| Crystal | Space group | System | Method | Computed band gap [eV] | expt. |
|---|---|---|---|---|---|
| Ga4AlP5 | No. 119 | (100) facet, 3.9 Å film | r²SCAN | 2.2 | - |
| SnSSe | No. 74 | (110) facet, 10.6 Å film | HSE06@PBE | 1.4 | SnSSe (alloy, P-3m1): band gap 1.59 eV (nanostructure, diffuse reflectance) |
| ZrTi3S8 | No. 65 | - | GGA-PBEsol | 0.0 | - |
| Li2H2SeO5 | No. 4 | - | B3LYP | 6.4 | - |
| rutile SnO2 | P42/mnm | - | HSE06@PBE | 2.5 | band gap 3.7 eV (rutile, 0 K) |
| BaCa2F6 | Immm | - | HSE06@PBE | 8.8 | - |
| 1T'-TaTe2 | C2/m | sheet, 1 layer | DFT-LDA | 0.0 | bulk TaTe2 (C2/m): band gap 0 eV (metallic, no gap) |
| InGaSb2 | No. 8 | (010) facet, 8.6 Å film | PBE+D4 | 0.0 | bulk Ga0.5In0.5Sb (alloy, F-43m): band gap 0.34 eV |